Simulation summary

| formula | symmetry | case | experiment | functional | computed band gap E_g [eV] |
|---|---|---|---|---|---|
| LiCdGa intermetallic | P6₃/mmc, hexagonal | - | - | r²SCAN | 0.00 |
| CoSeBr₂ | Immm, orthorhombic | - | - | r2SCAN+rVV10 | 0.00 |
| Ba₄Sb₂O | I4mm, tetragonal | - | - | evGW0 | 1.65 |
| Ga₃Te₄Cl | Cm, monoclinic | - | - | DD-r2SCANH with spin-orbit coupling | 1.28 |
| NaGeH(OH) | R3̄m, rhombohedral | - | - | r2SCAN+rVV10 | 1.59 |
| AlSeBr | Pnma, orthorhombic | - | - | HSE | 4.06 |
| potassium lithium zinc oxide KLiZn₃O₄ | Cm, monoclinic | - | - | HSE | 3.32 |
| thallium indium bromide TlIn₃Br₄ | Amm2, orthorhombic | - | - | HSE | 1.76 |
| LuO(OH) | P2₁/m, monoclinic | - | - | DD-r2SCANH with spin-orbit coupling | 6.91 |
| BeSiF6 | R-3 | - | - | HSE | 11.27 |
| lithium strontium arsenide LiSrAs | Pnma, orthorhombic | start: r²SCAN | - | GW (G₀W₀@r2SCAN) | 2.16 |
| SbF₃ | Ama2, orthorhombic | - | optical gap 4.3 eV (UV-vis-NIR absorption edge) | HSE06+D3 | 5.74 |
| calcium osmium copper hydride CaOsCuH₆ | R3m, rhombohedral | - | - | r²SCAN | 0.00 |
| YSeCl | Pnma, orthorhombic | - | - | r2SCAN+D4 | 3.28 |
| LiCl₃·2H₂O | P2/m, monoclinic | - | - | HSE | 3.80 |
| sodium niobium oxide Na₃NbO₄ | C2, monoclinic | - | - | HSE | 5.76 |
| copper iodide CuI | Cmcm, orthorhombic | - | CuI (F-43m): band gap 2.95 eV | HSE | 2.21 |
| NaAsS₂ | Cc, monoclinic | - | NaAsS2 (P21/c): band gap 2.23 eV | HSE | 2.36 |
| Rh₄GeP | P4/mmm, tetragonal | - | - | r²SCAN | 0.00 |
| θ-CuGa₂ | - | - | - | r²SCAN | 0.00 |
| SrCdHfSnO₆ | R3, rhombohedral | - | - | HSE | 4.06 |
| Ag2HgF4 | P43212 | - | - | HSE | 1.62 |
| SbS₂F₇ | P1, triclinic | - | - | HSE | 2.28 |
| Na₅LiB₂P₄ | P1̄, triclinic | - | - | GW (G₀W₀@r2SCAN) | 3.30 |
| HgBrCl | Cmc21 | - | - | HSE | 3.54 |
| MgAuAl intermetallic | F4̄3m, cubic | - | - | r²SCAN | 0.00 |
| chalcopyrite-type LiPN₂ | - | - | - | GW (G₀W₀@r2SCAN) | 5.94 |
| InTeCl | P2₁/c, monoclinic | - | - | DD-RSH-CAM with spin-orbit coupling | 2.87 |
| ilmenite NaBiO₃ | - | - | optical gap 2.6 eV (at an unstated temperature) | HSE | 2.65 |
| YCl3 | P63/m | - | - | DD-r2SCANH with spin-orbit coupling | 6.56 |
| manganese thorium selenide Mn₂ThSe₄ | I422, tetragonal | - | - | HSE | 1.54 |
| lithium yttrium selenide LiYSe₂ | R3̄m, rhombohedral | - | - | r2SCAN+rVV10 | 1.90 |